DFT results

formula, space group, case, method, calculated smallest direct gap [eV], experiment
tetragonal AlGaN2(110) surface, "P4/mmm, no. 123", 14.5 Å thick film, PBE0@PBE, 3.318, -
hexagonal delafossite copper scandium oxide(11-20) surface, -, 8.0 Å thick film, PBE, 2.214, "bulk CuScO2 (3-layer polytype, R-3m): optical gap = 3.88 eV (powder, UV-vis absorption spectra)"